Task: estimate the HSE06@PBE result for Hf₂N₂S (P6₃/mmc) (biaxially strained by -1.5% in the (0001) plane).
Answer: calculated lowest direct bandgap 3.134 eV

Task: estimate the SCAN result for MgZn₃S₄ (P3m1).
Answer: calculated lowest direct bandgap 2.899 eV
Experiment gives Zn0.75Mg0.25S (alloy, P63mc) a band gap of 3.95 eV (film, 300 K, optical transmission).

Task: estimate the GGA-PBE result for a sheet of CdBi2SnS6.
Answer: calculated lowest direct bandgap 1.203 eV

Q: What does GGA-PBE give for Pb₆SiO₈ (P6₃mc) (lattice parameters set to Sn₆SiO₈ values)?
A: The calculated lowest direct bandgap is 1.982 eV.

Task: estimate the HSE06@PBE result for Si₇Ge (Cm).
Answer: calculated lowest direct bandgap 1.234 eV

Task: estimate the LDA result for SnGe₃Se₄ (Pm).
Answer: calculated lowest direct bandgap 0.618 eV

Task: estimate the HSE06@PBE result for WMo₃Te₈ (Pmm2) (biaxially strained by -1% in the (010) plane).
Answer: calculated lowest direct bandgap 1.230 eV

Task: estimate the HSE06@PBE result for MgZnCl₄ (C2/m) (biaxially strained by +3.6% in the (100) plane).
Answer: calculated lowest direct bandgap 5.391 eV

Task: estimate the GW (G₀W₀@PBE) result for InAlP₂ (P3m1).
Answer: calculated lowest direct bandgap 2.353 eV
When Al0.5In0.5P (alloy, F-43m) is measured, the smallest direct gap is 2.69 eV (film, 5 K).

Task: estimate the PBE0 result for Al₃PAs₂ (P3m1).
Answer: calculated lowest direct bandgap 3.472 eV

Task: estimate the PBE0@PBE result for Si₂GeO₆ (C2) (+1.5% strain applied along the [100] axis).
Answer: calculated lowest direct bandgap 7.426 eV

Q: What does LDA give for Ga₆P₅As (P4̄m2)?
A: The calculated lowest direct bandgap is 1.335 eV.

Task: estimate the WC result for Sr₂TiSnO₆ (I4/m) (+1.5% strain applied along the [001] axis).
Answer: calculated lowest direct bandgap 3.038 eV

Q: What does r2SCAN+D3(BJ) give for CsAgF₂ (P4/mmm)?
A: The calculated lowest direct bandgap is 2.433 eV.

Q: What does GW (G₀W₀@PBE) give for InGa3SeS3 (P3m1)?
A: The calculated lowest direct bandgap is 2.014 eV.

Task: estimate the GGA-PBE result for Cd6SeSTe4 (P3).
Answer: calculated lowest direct bandgap 0.398 eV

Task: estimate the B3LYP result for rock-salt CaS (Fm-3m) (+2% uniaxial strain along [001], other dimensions held).
Answer: calculated lowest direct bandgap 4.792 eV
Experimentally, unstrained CaS (NaCl structure, Fm-3m) has a smallest direct gap of 5.34 eV (2 K, at X).

Task: estimate the GGA-PBEsol result for corundum-type In₂O₃ (R3̄c) (biaxially strained by +2% in the (0001) plane).
Answer: calculated lowest direct bandgap 0.818 eV
Experimentally, In2O3 (Ia-3) has an optical gap of 3.75 eV (direct, undoped).

Task: estimate the GW (G₀W₀@PBE) result for cubic SrTiO3 (Pm-3m).
Answer: calculated lowest direct bandgap 3.646 eV
Experiment gives it a smallest direct gap of 3.75 eV (perovskite, ellipsometry).

Q: What does LDA give for CrO₃ (Ama2) (biaxially strained by +0.8% in the (010) plane)?
A: The calculated lowest direct bandgap is 1.979 eV.
Measurements on unstrained CrO3 (Ama2) find an optical gap of 2.0 eV.

Task: estimate the HSE03 result for CO2 (P6222).
Answer: calculated lowest direct bandgap 8.357 eV

Task: estimate the HSE06@PBE result for 2H-SnS₂ (+2.25% shear deformation between [112̄0] and [0001]).
Answer: calculated lowest direct bandgap 2.584 eV
In the lab, unstrained SnS2 (P-3m1) shows a smallest direct gap of 2.88 eV (optical measurement).

Q: What does PBE0 give for Pb₂SnTi₃O₉ (P4/mmm) (external pressure of 8 GPa)?
A: The calculated lowest direct bandgap is 3.037 eV.

Task: estimate the GGA-PBE result for M-YTaO₄ (C2/c).
Answer: calculated lowest direct bandgap 4.151 eV
As measured, YTaO4 (C2/c) has a band gap of 5.0 eV (transmittance).

Q: What does PW91 give for LaH₂F (P6/mmm) (uniaxially strained by -3% along [112̄0], zero transverse strain)?
A: The calculated lowest direct bandgap is 2.552 eV.

Q: What does rev-vdW-DF2 give for Zn₂SSe (P4̄m2)?
A: The calculated lowest direct bandgap is 1.336 eV.

Task: estimate the HSE06@PBE result for open-framework Si (Si24) (+3% equibiaxial strain in (100), other strain components zero).
Answer: calculated lowest direct bandgap 1.299 eV
When unstrained Si (Cmcm) is measured, the smallest direct gap is 1.39 eV (powder, optical absorption edge).

Task: estimate the HSE06@PBE result for HfZrGe₄Si₂O₁₆ (C2/m).
Answer: calculated lowest direct bandgap 3.675 eV

Task: estimate the GGA-PBE result for Ge3Si3N8 (Pm) (+1.5% shear strain between [100] and [010]).
Answer: calculated lowest direct bandgap 3.215 eV

Task: estimate the GGA-PBEsol result for Sc₂TiSiO₇ (Cm) (biaxially strained by -3.6% in the (001) plane).
Answer: calculated lowest direct bandgap 4.000 eV

Q: What does HSE06 give for C (Fd3̄m) (external pressure of 1.5 GPa)?
A: The calculated lowest direct bandgap is 7.089 eV.
Experiment gives C (diamond, Fd-3m) at ambient pressure a smallest direct gap of 7.4 eV (298 K).

Task: estimate the HSE06 result for YGe₂SbTe₅ (P3m1) (lattice parameters set to ScGe₂SbTe₅ values).
Answer: calculated lowest direct bandgap 0.682 eV